Calculated properties

r²SCAN gives Ba2Mn3GaGeAs3 in P1 a volume per atom of 23.6 Å³/atom.

r2SCAN+U predicts that monazite-type cerium vanadate in P21/c has a volume per atom of 13.6 Å³/atom. Experimentally, it has a volume of 13.61 Å³/atom (diffraction).

r²SCAN predicts that V9ON8 in P-6m2 has a volume per atom of 8.5 Å³/atom.

r2SCAN+U gives Ag2Cu9AuO6 in P-3m1 a volume per atom of 14.1 Å³/atom.

r²SCAN predicts that MgNiPdSb in P4/nmm has a volume per atom of 15.7 Å³/atom.

r²SCAN gives LiTiRu2 in Fm-3m a volume per atom of 13.3 Å³/atom.

r2SCAN+rVV10 predicts that InGe2As in Pmm2 has a volume per atom of 25.4 Å³/atom.

r²SCAN gives FeAl2Si in P42/mnm a volume per atom of 14.8 Å³/atom.

r2SCAN+U predicts that CuTcO4 in I-4 has a volume per atom of 20.2 Å³/atom.

r2SCAN+rVV10 gives Ti2O3(TeO3) in P21/c a volume per atom of 12.0 Å³/atom.

r²SCAN predicts that HfSn3O8 in Immm has a volume per atom of 12.2 Å³/atom.

HSE predicts that NaSnSb in P63mc has a volume per atom of 32.0 Å³/atom.

r²SCAN gives Hf15SiO32 in I-4 (no spin) a volume per atom of 11.1 Å³/atom.

r²SCAN gives ScW2N4 in Pmma (nonmagnetic calculation) a volume per atom of 11.2 Å³/atom.

r2SCAN+rVV10 gives Ba2CaSb2 in Pnma a volume per atom of 38.1 Å³/atom.

r2SCAN+rVV10 gives ScTiN2 in R-3m a volume per atom of 10.2 Å³/atom.

r²SCAN predicts that LaDyTi2O5S2 in C2/m has a volume per atom of 15.5 Å³/atom.

r²SCAN predicts that SmRhS3 in Pnma has a volume per atom of 18.6 Å³/atom.

HSE predicts that cubic perovskite LAO has a volume per atom of 10.8 Å³/atom. Experiment gives it a volume of 11.11 Å³/atom (diffraction).

r2SCAN+rVV10 predicts that Na4CdP2 in P21/m has a volume per atom of 22.1 Å³/atom.

r²SCAN gives Zn2Mn2GeO8 in C2/m a volume per atom of 10.4 Å³/atom.

GGA-PBEsol predicts that K2Li2Cu3Ge2C6 in P-3m1 has a volume per atom of 15.4 Å³/atom.

r²SCAN predicts that MgGeN2 in P41212 has a volume per atom of 12.1 Å³/atom.

r2SCAN+rVV10 predicts that Li2Be5P4 in P-42m has a volume per atom of 13.4 Å³/atom.

r2SCAN+U predicts that Mn6Ti5Ge7O30 in P-1 has a volume per atom of 12.0 Å³/atom.

r²SCAN gives Ra2PbTiO6 in P63/mmc a volume per atom of 15.2 Å³/atom.

r²SCAN gives Y8Ir13Cu3 in R-3m a volume per atom of 17.5 Å³/atom.

r²SCAN gives HfNb2CN2 in P-3m1 a volume per atom of 11.3 Å³/atom.

GGA-PBEsol predicts that Y2InThN2 in P63/mmc has a volume per atom of 19.5 Å³/atom.

r²SCAN predicts that Li5MgZnAs3 in Cm has a volume per atom of 17.0 Å³/atom.

r²SCAN predicts that tungsten phosphide in I41md has a volume per atom of 14.5 Å³/atom. Experimentally, WP (Pnma) has a volume of 14.39 Å³/atom (diffraction).

r²SCAN predicts that potassium hexaboride in Pm-3m has a volume per atom of 10.7 Å³/atom.